{"formula": "Ge₂Ho₂In", "sg": "P4/mbm", "xc": "r2SCAN", "volume [Å³ per atom]": 22.2, "measured": "volume 21.81 Å³/atom (120 K, diffraction)"}
{"formula": "RuIrBeO", "sg": "P3m1", "xc": "r2SCAN", "volume [Å³ per atom]": 10.5}
{"formula": "Cr₂Se₄Y", "sg": "C2/m", "xc": "HSE06", "volume [Å³ per atom]": 23.5}
{"formula": "AcH3", "sg": "Fm-3m", "xc": "r2SCAN", "volume [Å³ per atom]": 12.3}
{"formula": "AgAl₂AsSe₂", "sg": "I4̄m2", "xc": "r2SCAN+rVV10", "volume [Å³ per atom]": 23.8}
{"formula": "ClCu", "sg": "P3₁21", "xc": "r2SCAN", "volume [Å³ per atom]": 21.2, "measured": "ClCu (P63mc): volume 21.25 Å³/atom (diffraction)"}
{"formula": "BiInSe₃", "sg": "R3m", "xc": "r2SCAN", "volume [Å³ per atom]": 28.3}
{"formula": "Sr3GaGeN2", "sg": "P21/m", "xc": "r2SCAN+rVV10", "volume [Å³ per atom]": 22.6}